| crystal | symmetry | theory | remark | ΔEf [eV per atom] | expt. |
|---|---|---|---|---|---|
| TiTaW2 | P4mm | r²SCAN | - | 0.00 | - |
| wurtzite boron phosphide | - | PET-OMat-S (machine-learned potential) | - | -0.41 | BP (cubic, F-43m): formation enthalpy -115.5 kJ/mol (298 K) |
| NbRu3Al2 | P-3m1 | PW91 | - | -0.63 | - |
| Cs2RbI3 | P-3m1 | LDA | - | -1.88 | - |
| K2CaMgF6 | Fm-3m | LDA | doubtful: it includes the strain energy of another functional's geometry | -3.54 | - |
| ordered Mg0.5Hg0.5Se | P3m1 | PBE | - | -0.74 | - |
| Ta2MoCN2 | Amm2 | r²SCAN | - | -0.89 | - |
| Li3In2 | R-3m | PBEsol | - | -0.33 | formation enthalpy -130.5 kJ/mol (298 K, solution calorimetry in liquid tin) |
| L10 AuCu | - | MACE-MPA-0 (machine-learned potential) | - | -0.05 | formation enthalpy -18 kJ/mol (at 320 K, by liquid tin solution calorimetry) |
| MoSb | P-6m2 | WC | - | 0.23 | - |
| ordered Ta0.5Nb0.5Mo | Cmm2 | PBEsol | - | -0.07 | - |
| ZnCu2Ge | Fm-3m | AM05 | - | 0.07 | - |
| YBi2O4Cl | P4/mmm | PBEsol | - | -2.09 | - |
| Re3Os | Pm-3n | WC | - | 0.22 | - |
| wurtzite Si0.5Ge0.5 | P6_3mc | PBEsol | - | 0.03 | - |
| WTiC2 | Pmm2 | PBE | doubtful: it includes the strain energy of another functional's geometry | -0.12 | - |